crystal, space group, system, method, remark, result, lab value
ordered Sn0.5Ge0.5SSe, #10, "sheet, 1L nanosheet", PBE+D3(BJ), -, cleavage energy 0.4 J/m2, -
(010) K2BiSbTe4 surface, #12, 11.2 Å slab, PBEsol, -, EA 3.5 eV, -
B2PN, -, sheet, r2SCAN, -, calculated bandgap energy 2.1 eV, -
β-GaAlO3, C2/m, "neutral Al-on-Ga antisite, 30-atom cell", PBE, -, average outward relaxation of the first-neighbor shell around the defect -0.063 Å; maximum host-atom displacement 0.082 Å, -
alpha-gallium(II) telluride, -, -, PBE+D3(BJ), -, unit-cell edge length a 17.09 Å; length of lattice vector b 4.106 Å; unit cell dimension c 10.40 Å; mass per unit volume 5.530 g/cc; mean nearest-neighbor separation 2.560 Å; conventional unit cell angle β 103.2 deg, "a = 17.404, b = 4.077, c = 10.456 Å (on the paper's own axes), density = 5.44 g/cm³ (monoclinic)"
GeSb2Te4 (GST124), #160, "V_Ge[0], 28-site supercell, all Δμ = 0 relative to the elemental phases", PET-MAD-S 1.6 (machine-learned potential), doubtful: it includes the strain energy of another functional's geometry, formation enthalpy 0.8 eV, -
Bi4Sb2Te9, #12, "sheet, 2-layer-thick film", PBE+D3(BJ), -, mean nearest-neighbor separation 3.054 Å; thickness between the outermost atoms 17.74 Å; average interlayer spacing 10.14 Å, -
K2PtC2, P-3m1, "(11-20) surface, 12.7 Å film", LDA, -, calculated bandgap energy 0.4 eV, -
K3RbSeS4, #160, -, PBE, -, mass per unit volume 2.327 g/cc; mean nearest-neighbor separation 2.782 Å; unit-cell edge length a 9.447 Å; unit cell dimension c 11.35 Å; average distance d_avg from Rb to the 7 nearest atoms 3.405 Å; average distance d_avg from K to the 7 nearest atoms 3.351 Å, -
(010) ScTiN2 surface, #59, 8.8 Å slab, AM05, -, DOS near EF (about ±0.2 eV) 0.209 states/eV per atom, -
Ag2S (silver(I) sulfide), #63, "(010) surface plane, 3.5 Å slab", HSE06@PBE, -, valence band maximum below the vacuum level 6.7 eV, -
Sn (tin), #141, -, MACE-MPA-0 (machine-learned potential), -, volume 36 Å3/atom, Sn (I4/mmm): volume = 29.51 Å³/atom (diffraction)
(0001) hexagonal-diamond germanium surface, -, H-terminated 10.0 Å slab, PET-OMAD-S (machine-learned potential), -, surface energy referenced to the bulk and molecular H2 0.270 J/m2, -
Ir2NbVO8, Pmmm, "F substituting for O (next to 1 Ir and 2 Nb), 1 in 16", LDA, doubtful: it includes the strain energy of another functional's geometry, ΔE_sub 0.5 eV, -
(110) ScAg2Al surface, #225, 4.6 Å slab, PBE, -, DOS near EF (about ±0.2 eV) 0.666 states/eV per atom, -
HfO2 (hafnium dioxide), -, "(100) film, ~7 Å thick, outermost O replaced by S", PBEsol, -, vacuum work function 4.2 eV, -
ordered W0.5Mo0.5Te2, #12, -, HSE06@PBE, -, calculated minimum direct band gap 1.419 eV, -
(101) KFe2As2 surface, #139, 3.6 Å slab, PW91, -, DOS near EF (about ±0.2 eV) 0.657 states/eV per atom; spin polarisation in the vicinity of the Fermi level -67.26 %; highest spin moment of any atom 2.101 Bohr magnetons, -
(110) AgPdAl2 surface, #225, 11.1 Å slab, PBE, -, mean nearest-neighbor separation 2.645 Å; extent of the slab's atomic coordinates along the surface normal 9.506 Å; shortest interatomic distance 2.558 Å, -
TaNbS4, P2/m, "sheet, 2 layers", PBE+D3(BJ), -, mean nearest-neighbor separation 2.466 Å; thickness between the outermost atoms 8.887 Å; average interlayer spacing 5.787 Å, -
(100) GaAl2As3 surface, #44, 10.2 Å slab, r2SCAN, -, valence band maximum below the vacuum level 5.5 eV, -
(11-20) HfSiC2 surface, #156, 10.1 Å slab, GLLB-SC, -, calculated bandgap energy 2.7 eV, -
PdSeS, P21/c, "(001) surface, 8.7 Å film", PBEsol, -, vacuum work function 4.8 eV, -
Rb2NiTe2, Immm, -, HSE06, -, calculated bandgap energy 1.4 eV, -
(11-20) ordered Ga0.25Al0.75P0.5Sb0.5 surface, #160, 10.4 Å slab, PBE, -, mean nearest-neighbor separation 2.479 Å; extent of the slab's atomic coordinates along the surface normal 9.422 Å; shortest interatomic distance 2.325 Å, -
SnGe4STe4, Cm, "(010) surface, 6.3 Å film", LDA, -, EA 4.5 eV, -
Ti3Cr2N5, #12, -, r2SCAN, -, average distance d_avg from Cr to the 6 nearest atoms 2.082 Å, -
(110) zincblende gallium(III) nitride surface, -, 4.8 Å slab, PBE0@PBE, -, EA 3.8 eV, "GaN (wurtzite, P63mc): electron affinity = 4.1 eV (298 K)"
Ga3Sn, -, "(010) film, slab thickness of about 8 Å, indexed in the ordered cell, Sn atoms nearest the surface replaced with Zn", PBEsol, -, DOS near EF (about ±0.2 eV) 0.425 states/eV per atom, -
AsSbSTe2, -, "sheet, in-plane strain εxx = εyy = +1.5%", PBE, doubtful, EA 5.0 eV, -
(110) cubic boron phosphide surface, -, 19.2 Å slab, PBE+D3(BJ), -, calculated minimum direct band gap 1.465 eV, "BP (F-43m): smallest direct gap = 4.25 eV (film, photo- and electroreflectance)"
HfSnO4, #12, -, PBEsol, -, average distance d_avg from Sn to the 6 nearest atoms 2.069 Å, -